Simulation summary

Compound	Symmetry	Case	Theory	Remark	Result	measured
ordered Al0.4In0.4Ga0.2N	R-3m, no. 166	-	DFT-PBEsol	-	hole effective mass (harmonic mean over directions) 0.662 m_0; arithmetic mean of the Voigt and Reuss shear moduli 132.1 GPa; aggregate Young's modulus Y (VRH) 329.4 GPa; elastic stiffness c11 415.4 GPa; elastic stiffness c12 135.5 GPa	-
Ag2TlGaO4	P-3m1	-	MS-B86bl	-	cell volume per atom 14 A^3/atom	-
ordered Hg0.6Zn0.4Se0.4Te0.6	Imm2, no. 44	-	Stillinger-Weber (force field)	-	lowest optical phonon frequency at Γ (imaginary shown as negative) 32.56 cm-1	-
NiAs-type ScTe	P63/mmc	+3% uniaxial strain along [11-20], other dimensions held	DFT (r2SCAN)	-	lowest optical phonon frequency at Γ (imaginary shown as negative) 113.6 cm-1	-
In2OSc2	R-3m, no. 166	-	DFT-PBEsol	-	electronic density of states near the Fermi level (within about 0.2 eV) 0.425 states/eV per atom; arithmetic mean of the Voigt and Reuss shear moduli 43.26 GPa; aggregate Young's modulus Y (VRH) 111.9 GPa; elastic stiffness c11 165.9 GPa; elastic stiffness c12 42.93 GPa; elastic stiffness c13 51.24 GPa	-
CMgTi2	R3m, no. 160	-	vdW-DF2	doubtful: it includes the strain energy of another functional's geometry	formation energy from the elements -0.5 eV atom⁻¹	-
BeMgCd2Te4	Cm	-	DFT-PBEsol	-	hole effective mass (harmonic mean over directions) 0.255 m_0; arithmetic mean of the Voigt and Reuss shear moduli 16.47 GPa; aggregate Young's modulus Y (VRH) 43.80 GPa; maximum phonon frequency at Γ (simulation cell) 435.0 cm-1; E_mix (ref. BeCd3Te4 and BeMg3Te4, both Cm) 2.240 meV per atom; Voigt-Reuss-Hill Poisson ratio ν_VRH 0.330	-
mercury(I) fluoride	I4/mmm, no. 139	P = 4 GPa	HSE06+D3	-	calculated smallest direct gap 3.561 eV	-
InGa2NSb2	Cm	-	HSE03	-	cell volume per atom 23 A^3/atom	-
Mo3Si4	I4/mmm, no. 139	-	DFT (r2SCAN)	-	ρ 6.937 g/cm3; mean nearest-neighbor separation 2.576 angstrom; length of lattice vector a 3.184 angstrom; c 18.89 angstrom; avg. 1NN shell distance (Mo site) 2.776 angstrom	-
AgAlHg2S4	I-42m, no. 121	-	PET-OMat-S+D3(BJ) (machine-learned potential)	-	arithmetic mean of the Voigt and Reuss shear moduli 16.18 GPa; aggregate Young's modulus Y (VRH) 44.66 GPa; elastic stiffness c11 77.27 GPa; elastic stiffness c12 57.73 GPa; elastic stiffness c13 55.37 GPa; elastic stiffness c33 70.18 GPa	-
CsRbTe	P4/nmm, no. 129	under biaxial strain of -1.5% in the (001) plane	PET-MAD-S 1.6 (machine-learned potential)	-	cell volume per atom 54 A^3/atom	-
Ta2NbRu	P4/mmm	-0.75% biaxial strain in the (100) plane	SCAN	-	cell volume per atom 16 A^3/atom	-
Ag3Cs2F6Li	C2, no. 5	at the lattice parameters of Cs2Na3LiF6	r2SCAN+D4	-	direction-averaged optical dielectric constant 2.929; static refractive index n(0) averaged over directions 1.711	-
Heusler Co2GaTa	-	-	DFT (r2SCAN)	-	electronic density of states near the Fermi level (within about 0.2 eV) 0.195 states/eV per atom; ⟨v_F⟩ 5.043 10⁵ m/s; spin polarization near the Fermi level 99.59 %; largest on-site spin moment 1.152 μ_B	-
Sr3SbBr3	Pm-3m	-	PET-MAD-S 1.6 (machine-learned potential)	-	lowest optical phonon frequency at Γ (imaginary shown as negative) 44.39 cm-1	-
AsO2	C2/c	-	DFT (r2SCAN)	-	cell volume per atom 10 A^3/atom	AsO2 (Pnma): volume = 13.63 Å³/atom (diffraction)
GeTa	Cmmm, no. 65	-	DFT-PBEsol	-	electronic density of states near the Fermi level (within about 0.4 eV) 0.671 states/eV per atom; maximum phonon frequency at Γ (simulation cell) 260.0 cm-1	-
Co3Ni2RuSc6	I4mm, no. 107	-	DFT (LDA)	-	magnetization M 0.0 Bohr magnetons per atom	-
Zn2Sb2O7	C2/m	-	DFT (r2SCAN)	-	ρ 5.165 g/cm3; mean nearest-neighbor separation 1.923 angstrom; length of lattice vector a 6.235 angstrom; b 9.524 angstrom; c 5.278 angstrom; cell angle beta (conventional cell) 93.90 degrees	-
RbCl2	C2/m	-	PET-OMAD-S (machine-learned potential)	-	lowest optical phonon frequency at Γ (imaginary shown as negative) 29.87 cm-1	-
HfN2OTi	I4mm, no. 107	-	HLE17	-	calculated band-gap energy 1.2 eV	-
Ta2MoCu6Al3	Cmmm	-	DFT (LDA)	doubtful: it includes the strain energy of another functional's geometry	formation energy from the elements -0.1 eV atom⁻¹	-
Br2I2In2Pb	C2/m, no. 12	-	DFT-PBEsol	-	electron effective mass m* 0.44 m_0	-
Cs2Rb2AuI2Cl	P2/m	-	DFT (r2SCAN)	doubtful	electron effective mass m* 0.70 m_0	-
KNaO4Os	I-4, no. 82	-	DFT (r2SCAN)	-	lowest optical phonon frequency at Γ (imaginary shown as negative) 105.1 cm-1; direction-averaged optical dielectric constant 2.531; static refractive index n(0) averaged over directions 1.591	-
TiSe	P63/mmc	+1% uniaxial strain along [0001], other dimensions held	rMS-RPBEl	-	electronic density of states near the Fermi level (within about 0.2 eV) 0.527 states/eV per atom; ⟨v_F⟩ 2.503 10⁵ m/s; E(ε) − E(0) 1.252 meV per atom; stress along the uniaxial loading direction (positive for tension) 2.439 GPa	-
ordered SrS0.5Se0.5	P4/mmm, no. 123	-	DFT-PBEsol	without LO-TO splitting	highest Γ-point phonon frequency 180 cm-1	-
LaPdSn	P6_3/mmc, no. 194	-	DFT-PBEsol	-	electronic density of states near the Fermi level (within about 0.2 eV) 0.618 states/eV per atom; arithmetic mean of the Voigt and Reuss shear moduli 31.19 GPa; aggregate Young's modulus Y (VRH) 82.36 GPa; Voigt-Reuss-Hill Poisson ratio ν_VRH 0.320; speed of sound (longitudinal, polycrystalline) 3.739 km/s; shear sound speed (polycrystalline) 1.923 km/s	-
F2LiMn3S4	P-3m1, no. 164	-	DFT (LDA)	-	calculated band-gap energy 0.0 eV	-
Al2GeS	I-42d, no. 122	-	DFT-PBEsol	-	electron effective mass m* 0.31 m_0	-
Ba2C4CaMgO12	Pm, no. 6	-	hybrid DFT (HSE06)	doubtful: it includes the strain energy of another functional's geometry	formation energy from the elements -2.3 eV atom⁻¹	-